First-principles data

DFT (r2SCAN) gives Y2Pd2Pb (space group P4/mbm) an E_form of -0.9 eV/atom. hybrid DFT (HSE06) gives Cs2SrI4 (space group I-42d) a computed VBM–CBM gap of 4.4 eV. DFT (PBE) predicts that CrSeI (space group I41md) has an E_form of -0.4 eV/atom. DFT (PBE) predicts that thallium(I) chromate (space group No. 12) (no spin) has an E_form of -1.5 eV/atom. Experiment gives Tl2CrO4 (Pnma) a formation enthalpy of -225.8 kcal/mol (298 K). PBE linear response, Monte Carlo predicts that Ba2FeO6Re (space group No. 186) (transition: Curie) has a TC (linear response) of 591 K. In experiments on Ba2FeO6Re (Fm-3m), the Curie temperature is 305 K (by neutron diffraction, on a polycrystal). a learned potential gives YScPt2 (space group Pmn21) (pair: Sc Y) a minimum MLIP antisite pair formation energy (cells relaxed with the MLIP, not with DFT) of 0.26 eV and an E(lowest other ordering) − E(crystal) from an ML potential (ML-relaxed cells without DFT relaxation, smallest cells only unless clearly negative in another) of 14 meV/atom. DFT (r2SCAN) predicts that AgInPdZr (space group No. 216) has a D_calc of 9.45 g/cm³, an energy of cohesion of 4.24 eV/atom and a density of states at the Fermi energy of 0.37 per eV per atom. r²SCAN+D4 gives Br2Cl5IP2 (space group No. 8) an E_form of -0.6 eV/atom.